Computed values

Br₂GeSeSr₄ [P2/m, #10] | r2SCAN+D3(BJ) | median energy of the optical transitions 2.861 eV
CrFe₅In₂ [I4/mmm, #139] | r2SCAN (remark: doubtful) | lowest optical phonon at the zone centre (negative if imaginary) 53.47 cm⁻¹
ordered Hf₀.₇₅Zr₀.₂₅O₂ [P4̄m2, #115], biaxially strained by -3% in the (001) plane | r2SCAN | lattice constant a 3.464 Å | lattice constant c 10.54 Å | density 9.912 g/cm³ | mean distance to the nearest neighbour 2.026 Å | shortest distance from Zr to its first shell of neighbours 2.037 Å | longest distance from Zr to its first shell of neighbours 2.037 Å
C₁₀H₁₄FeN₄O₁₂ [P1̄, #2], under 4 GPa | rVV10 | net magnetic moment 0.1 μB/atom
As₂Ga₃In₂Sb₃ [R3m, #160] | r2SCAN | lattice constant a 4.331 Å | lattice constant c 53.20 Å | density 5.498 g/cm³ | mean distance to the nearest neighbour 2.611 Å | shortest distance from In to its first shell of neighbours 2.651 Å | longest distance from In to its first shell of neighbours 2.819 Å
Au₄GaNi [Cmmm, #65] | MACE-MPA-0 (machine-learned potential) | bulk modulus 129 GPa
MnW₅ [Cmmm, #65], AFM, alternating (010) planes | r2SCAN | density of states within about 0.4 eV of the Fermi level 0.635 states/eV per atom | largest spin moment on one atom 2.651 μB
Co₄NiRhRu₂ [P4/mmm, #123] | LDA (VWN) | net magnetic moment 0.0 μB/atom
B19 IrW | HSE06 | volume 15 Å³/atom; vs measured: volume 14.78 Å³/atom (diffraction)
CoNi3Se4 [P-43m], -1.5% biaxial strain in the (110) plane | LDA | density of states within about 0.2 eV of the Fermi level 0.852 states/eV per atom | spin polarisation near the Fermi level 17.41 % | largest spin moment on one atom 0.732 μB | magnetocrystalline anisotropy (positive for an easy axis) 0.001 meV/atom | magnetocrystalline anisotropy per volume (positive for an easy axis) 0.008 MJ/m³ | orbital moment of the most magnetic element 0.029 μB
CY [Fm3̄m, #225] | r2SCAN+SOC | density of states within about 0.2 eV of the Fermi level 0.796 states/eV per atom | mean Fermi velocity 5.563 10⁵ m/s | energy relative to the Cmcm structure -52.81 meV/atom
Co₇Fe [Fm3̄m, #225], biaxially strained by -2% in the (001) plane | PBEsol+DMFT | theoretical band gap 0.0 eV